Computed values

HgBa2B2O6 (space group R-3m)
functional: PBE+D3
E_form: -2.27 eV per atom

Sr2CrO4 (space group Fmmm)
functional: DFT (r2SCAN)
remark: not the ground state
volume: 13.0 Å³ per atom
experiment: Sr2CrO4 (Pna21): volume = 14.80 Å³/atom (diffraction)

AlVPbO4 (space group Cmce)
functional: PBE+U
volume: 12.9 Å³ per atom

In3GaAs2Sb2 (space group P3m1)
functional: SevenNet-0 (machine-learned potential)
Hill shear modulus: 13.28 GPa
aggregate Young's modulus Y (VRH): 35.73 GPa
stiffness matrix element C11: 52.09 GPa
stiffness matrix element C12: 29.32 GPa
stiffness matrix element C13: 28.99 GPa
stiffness matrix element C33: 69.88 GPa

WTaO4 (space group I-4m2)
functional: rev-vdW-DF2
volume: 11.4 Å³ per atom

MnTiSr2O6 (space group Fm-3m)
functional: DFT (PBEsol)
remark: not the ground state
volume: 11.3 Å³ per atom

γ-AlLiO2
functional: DFT (PBEsol)
reciprocal of the direction-averaged inverse hole effective mass: 2.524 mₑ

La2AuPb3Si3 (space group Amm2), at 1 GPa
functional: vdW-DF-C09
calculated band gap: 0.00 eV

Hf3N2O3 (space group Cmcm), at a pressure of 8 GPa
functional: PET-OMat-S (machine-learned potential)
volume: 13.5 Å³ per atom

Ge7C (space group P3m1)
functional: SCAN
near-Fermi-level density of states (DOS, window half-width ≈ 0.2 eV): 0.064 states/eV per atom

ZrNbCN (space group P4/mmm), -1% uniaxial strain along [001]
functional: WC
calculated band gap: 0.00 eV

Al2GaN2As (space group P3m1)
functional: DFT (PBEsol)
near-Fermi-level density of states (DOS, window half-width ≈ 0.2 eV): 0.179 states/eV per atom
Hill shear modulus: 45.43 GPa
aggregate Young's modulus Y (VRH): 121.3 GPa
stiffness matrix element C11: 200.7 GPa
stiffness matrix element C12: 55.76 GPa
stiffness matrix element C13: 88.12 GPa